Computed values

1. Mg2CuAlTe4 (space group I-42m): r²SCAN elastic constant C13 37.46 GPa, elastic constant C33 63.94 GPa, elastic constant C44 23.31 GPa, Poisson's ratio (Hill average) 0.322, longitudinal speed of sound in a polycrystal 3.958 km/s, transverse speed of sound in a polycrystal 2.026 km/s
2. Al6PAs5 (space group R3): GFN1-xTB (tight binding) volume 22 Å³ per atom
3. C4H5IN2O (space group P-1), at 2 GPa: r2SCAN+D3(BJ) lattice constant a 6.243 Å, lattice constant b 7.152 Å, lattice constant c 7.001 Å, density 2.726 g/cm³, mean distance to the nearest neighbour 1.240 Å, shortest distance from I to its first shell of neighbours 2.046 Å [measured: C4H5IN2O (P-1): a = 6.526, b = 7.349, c = 7.64 Å (single crystal, 293 K, single-crystal diffraction, on the paper's own axes)]
4. WIrCoCu (space group F-43m): PBEsol energy of formation 0.1 eV per atom
5. Zr3PtPdNiCd3 (space group P-62m): MACE-MPA-0 (machine-learned potential) (remark: without LO-TO splitting) top optical phonon 204 cm⁻¹
6. Fe4Co8Ga3Si (space group Pm-3m): PBEsol volume 11 Å³ per atom
7. AgSbTe (space group Pnma): r²SCAN elastic Debye temperature 138.7 K
8. ZrNiCuIn (space group F-43m): TPSS density of states within about 0.2 eV of the Fermi level 0.429 states/eV per atom, mean Fermi velocity 3.937 10⁵ m/s
9. K2Al2S3Te (space group C2), on the lattice of Ag2Al2S3Te: N12-SX calculated smallest direct gap 4.163 eV, hole mass (harmonic mean over directions) 0.849 m_e
10. Ni2AgCuAl6 (space group P3m1): PBEsol density of states within about 0.2 eV of the Fermi level 0.206 states/eV per atom
11. Ta3SnSi (space group Cmmm): HSE06 (remark: doubtful: it includes the strain energy of another functional's geometry) energy of formation -0.2 eV per atom
12. Cu12Ga3Ge (space group Fmm2), +1% biaxial strain in the (100) plane, other dimensions held: r²SCAN mean distance to the nearest neighbour 2.572 Å, shortest distance from Ga to its first shell of neighbours 2.569 Å, longest distance from Ga to its first shell of neighbours 2.657 Å
13. hafnium oxide (space group Pa-3), on the lattice of PtO2: PBEsol hole mass (harmonic mean over directions) 0.906 m_e, median energy of the optical transitions 8.909 eV
14. Na2AuGaF6 (space group C2/m), -0.5% biaxial strain in the (100) plane: SOGGA11 calculated smallest direct gap 3.770 eV
15. InAl3As4 (space group Pmmm): MACE-MPA-0 (machine-learned potential) energy relative to the I4/mmm order -12.09 meV/atom
16. KAuCdS2 (space group P2/c), +1% uniaxial strain along [100]: PBEsol hole mass (harmonic mean over directions) 0.897 m_e, energy relative to the unstrained cell 0.136 meV/atom, uniaxial stress, positive in tension 0.231 GPa